1. ordered W0.5Mo0.5Te2 in Cmm2, #35: MS1 m_h* (harmonic average over directions) 0.697 mₑ
2. AsIn3NSb in Cm, #8: PET-OMat-S (machine-learned potential) (remark: without LO-TO splitting) highest Γ-point phonon frequency 465 cm^-1
3. Cd2Se4Sn in I-42m, #121, bromine-for-selenium substitution, 1/20 substitution: DFT-r2SCAN energy of substitution 0.17 eV
4. Cu2Si in P-62m, #189, (10-10) surface, slab thickness = 15.9 Å: DFT-HSE06 calculated electronic band gap 0.00 eV
5. Zr3FeSi3 in C2/m, Ga substituting for Si (next to 3 Fe), 1 in 18: DFT-r2SCAN density of electronic states g(E) within roughly 0.4 eV on either side of the Fermi level 0.492 states/eV per atom
6. ordered Mg0.25Zn0.5Cd0.25O in Pmmm, #47: MS-B86bl atomic volume 10.9 A^3/atom
7. Al4NiRu3 in I4/mmm, #139, platinum-for-nickel substitution, 1/4 substitution: DFT-PBEsol density of electronic states g(E) within roughly 0.4 eV on either side of the Fermi level 0.456 states/eV per atom
8. AsNi5Zn2 in I4/mmm, #139, (100) surface, slab thickness = 9.0 Å: DFT-r2SCAN density of electronic states g(E) within roughly 0.2 eV on either side of the Fermi level 0.800 states/eV per atom
9. Ruddlesden-Popper Ba2O4Zr in I4/mmm, #139: SOGGA calculated smallest direct gap 3.159 eV
10. BeNaP in P63/mmc, #194, (11-20) surface, slab thickness = 9.2 Å: DFT-PBEsol calculated smallest direct gap 1.740 eV
11. Ta2W3Si10 in C2/m: mTASK density of electronic states g(E) within roughly 0.4 eV on either side of the Fermi level 0.204 states/eV per atom
12. ordered Ga0.6Al0.4P0.6Sb0.4 in Imm2, #44, (100) surface, slab thickness = 4.0 Å: DFT-r2SCAN ionization energy 5.66 eV
13. B4YZr in P6/mmm, #191, (11-20) surface, slab thickness = 4.8 Å: DFT-r2SCAN density of electronic states g(E) within roughly 0.2 eV on either side of the Fermi level 0.271 states/eV per atom
14. D024 TiPt3 in P63/mmc, Cu substituting for Pt (site 2 of 2), 1 in 24: DFT (LDA) density of electronic states g(E) within roughly 0.4 eV on either side of the Fermi level 0.578 states/eV per atom
15. NbS4W in Cm, #8, tantalum-for-niobium substitution (site 1 of 2), 1/6 substitution: rVV10 energy of substitution 0.03 eV
16. ordered CdS0.75Te0.25 in Cm, #8, (010) surface, slab thickness = 8.5 Å: DFT-HSE06 average nearest-neighbor distance ⟨d_NN⟩ 2.526 Å, separation of the film's two opposite outermost atomic planes 7.603 Å, closest atom–atom distance 2.444 Å
17. LuPO4 in P4/nbm: DFT-PBEsol Hill shear modulus 92.23 GPa, Hill Young's modulus E_H 235.1 GPa, elastic tensor component C11 242.8 GPa, elastic tensor component C12 136.1 GPa, elastic tensor component C13 122.6 GPa, elastic tensor component C33 321.5 GPa; vs measured: LuPO4 (I41/amd): shear modulus 73.3 GPa (Hill average of elastic constants measured by Brillouin scattering), Young's modulus 192.1 GPa (Hill average of elastic constants measured by Brillouin scattering)
18. Pd2Pt2Sc2Zn3 in Cm, #8: DFT (LDA) 589 nm reflectivity 56.15 %, refractive index at a wavelength of 589 nm 2.338, 589 nm extinction coefficient 3.191, refractive index at a wavelength of 193 nm 1.220, 193 nm extinction coefficient 2.171
19. Ti2SbTe2 in R-3m, sheet, 2 layers: mBEEF density of electronic states g(E) within roughly 0.2 eV on either side of the Fermi level 0.568 states/eV per atom
20. Al2B5N7 in R3m, #160: PET-OMat-S (machine-learned potential) Hill shear modulus 215.9 GPa, Hill Young's modulus E_H 516.7 GPa, elastic tensor component C11 580.7 GPa, elastic tensor component C12 146.7 GPa, elastic tensor component C13 76.93 GPa, elastic tensor component C33 802.3 GPa
21. GaIn6Sb7 in P1, #1, neutral antimony-on-indium antisite (site 6 of 6), 28-atom supercell, elemental reference states: r2SCAN+rVV10 (remark: doubtful: it includes the strain energy of another functional's geometry) defect formation enthalpy ΔH_f 1.68 eV
22. CaGe8Mg3O20 in Pm, #6: DFT-PBEsol energy of mixing ΔE_mix (reference states: CaGe2O5 and MgGe2O5, both in space group Pbam) 4.452 meV per atom
23. MgPbSSe in P-6m2, #187, (11-20) surface, slab thickness = 10.0 Å: HISS (remark: doubtful: it includes the strain energy of another functional's geometry) specific surface energy 0.41 J/m²
24. GaSe (gallium selenide), tellurium-for-selenium substitution (site 1 of 3) in a sheet, 1/18 substitution: DFT-PBEsol electron affinity χ 3.65 eV
25. Rh3Ru in P63/mmc, #194, (0001) surface, slab thickness = 4.3 Å: DFT-r2SCAN specific surface energy 2.32 J/m²
26. monoclinic WO3 in P21/c, Sr substituting for W (site 2 of 2), 1 in 8: DFT-HSE06 calculated largest energy gap near the Fermi level 2.066 eV, calculated E_LUMO − E_HOMO 2.066 eV, net magnetic moment of the simulation cell (spin only) 4 Bohr magnetons, largest single-site spin moment (m_max) 1.010 Bohr magnetons; vs measured: undoped WO3 (P21/c): band gap 2.6 eV
27. Ag2Zn8Ga in C2/m: DFT-HSE06 (remark: doubtful: it includes the strain energy of another functional's geometry) formation energy 0.01 eV per atom
28. Mg6SrZn4 in P-6m2, #187, calcium-for-magnesium substitution (12-fold site), 1/18 substitution: HSE03 density of electronic states g(E) within roughly 0.4 eV on either side of the Fermi level 0.368 states/eV per atom
29. half-Heusler AsHfRh: DFT-HSE06 calculated largest energy gap near the Fermi level 1.031 eV, calculated E_LUMO − E_HOMO 1.031 eV
30. half-Heusler MnRhSb: PBEsol+DMFT maximum dynamically screened moment of a d shell in the paramagnetic state 3.798 Bohr magnetons, maximum short-time (τ = 0) d-shell moment 3.921 Bohr magnetons
31. AgCu2Hf2Pd in I4/mmm, #139: DFT-HSE06 formation energy -0.33 eV per atom
32. Al4AsIn2N5 in P3m1, #156, gallium-for-indium substitution (site 1 of 2), 1/6 substitution: DFT-PBEsol energy of substitution -1.39 eV